Calculated properties

[HISS] Ba2MgO3 (space group C2/c): calculated smallest direct gap = 5.784 eV
[HSE12] Fr2Se, thin film exposing the (110) face, t ≈ 15 Å, outermost Fr atoms replaced with Rb: calculated smallest direct gap = 2.370 eV
[DFT-PBEsol] (010) Ga3NPAs surface (space group Imm2), 3.7 Å thick layer: calculated smallest direct gap = 0.504 eV
[DFT-HSE06] CaGeO3 perovskite (space group Pnma), (100) surface, 8.0 Å film: calculated smallest direct gap = 3.577 eV
[DFT-HSE06] (110) magnesium carbodiimide surface (space group I-42d), 9.5 Å thick layer (remark: doubtful: the cells may differ in a second way, such as a distortion that only some of them made, so their differences needn't come from the stated change): calculated smallest direct gap = 5.217 eV
[DFT-HSE06] KTlAu2Te2 (space group P-3m1), (11-20) surface, 7.0 Å film: calculated smallest direct gap = 1.635 eV
[DFT-HSE06] (001) La2GaN3 surface (space group C2/c), 5.9 Å thick layer: calculated smallest direct gap = 2.380 eV
[r²SCAN+D3(BJ)] PtS2Cl2 (space group C2/m), sheet, 3 layers: calculated smallest direct gap = 0.927 eV
[DFT-HSE06] (110) Mg2ZnN2 surface (space group I4/mmm), 8.8 Å thick layer: calculated smallest direct gap = 2.078 eV
[HISS] (11-20) zinc monoselenide surface (space group R3m), 10.0 Å thick layer: calculated smallest direct gap = 3.308 eV; vs experiment: bulk ZnSe (cubic, F-43m): band gap = 2.67 eV (300 K)
[DFT-HSE06] ZrCuGaSe3 (space group Cmcm): calculated smallest direct gap = 0.988 eV
[TASK] Sr2Pb (space group Pnma): calculated smallest direct gap = 1.055 eV
[DFT-HSE06] (11-20) MgCuP surface (space group P63mc), 9.9 Å thick layer (remark: doubtful: the cells may differ in a second way, such as a distortion that only some of them made, so their differences needn't come from the stated change): calculated smallest direct gap = 1.306 eV
[PBEsol+D3(BJ)] (001) distrontium silicate surface (space group Fddd), 9.7 Å thick layer: calculated smallest direct gap = 3.635 eV
[DFT-HSE06] Cs2SrZn2S4 (space group C2/m): calculated smallest direct gap = 3.375 eV
[HISS] Ti2Pt3S5Se5 (space group Cm), two-dimensional crystal, 2-layer slab: calculated smallest direct gap = 1.119 eV
[HISS] (110) K2NaRhF6 surface (space group Fm-3m), 5.9 Å thick layer: calculated smallest direct gap = 5.737 eV
[SG4] (010) Cs2LiSb surface (space group Cmcm), 13.1 Å thick layer (remark: doubtful: the gap is so narrow that the bands may be crossed or inverted): calculated smallest direct gap = 0.180 eV
[DFT-HSE06] (100) In2STe2 surface (space group Imm2), 4.4 Å thick layer: calculated smallest direct gap = 2.525 eV
[DFT-r2SCAN] (11-20) KAgF6 surface (space group R-3m), 3.8 Å thick layer: calculated smallest direct gap = 1.906 eV
[DFT-HSE06] (010) TiWO5 surface (space group Cm), 9.4 Å thick layer: calculated smallest direct gap = 3.046 eV
[DFT-HSE06] Mg3N2 (space group P63/mmc), (10-10) surface, 6.0 Å film: calculated smallest direct gap = 1.368 eV; vs experiment: bulk Mg3N2 (Ia-3): band gap = 2.8 eV
[DFT (LDA)] B5PAs3Sb (space group R3m): calculated smallest direct gap = 1.603 eV
[DFT-r2SCAN] (001) Li3Ba2TaN4 surface (space group C2/c), 9.6 Å thick layer: calculated smallest direct gap = 1.667 eV
[optB88-vdW] (001) monoclinic zinc diarsenide surface, 7.8 Å thick layer: calculated smallest direct gap = 0.624 eV; vs experiment: bulk ZnAs2 (P21/c): band gap = 0.9 eV (298 K)
[HSE06+D3] PbZnTe2 (space group R3m), two-dimensional crystal, 2-layer slab: calculated smallest direct gap = 1.667 eV
[DFT-HSE06] (11-20) lanthanum platinum bismuthide surface (space group P63mc), 4.7 Å thick layer: calculated smallest direct gap = 0.659 eV
[DFT-HSE06] (100) CaMgSb2 surface (space group Pmmn), 4.4 Å thick layer: calculated smallest direct gap = 0.951 eV
[DFT-HSE06] PtSiS, thin film exposing the (100) face, t ≈ 9 Å, outermost S atoms replaced with O: calculated smallest direct gap = 1.002 eV
[HSEsol] CsClF6 (space group R-3), (11-20) surface, 11.8 Å film: calculated smallest direct gap = 4.391 eV
[HSE12s] Li4OBr2 (space group I4/mmm): calculated smallest direct gap = 6.388 eV
[HISS] barium aluminum sulfide, thin film exposing the (100) face, approximately 8 Å thick, indexed in the ordered unit cell, with O on the outermost S sites: calculated smallest direct gap = 4.755 eV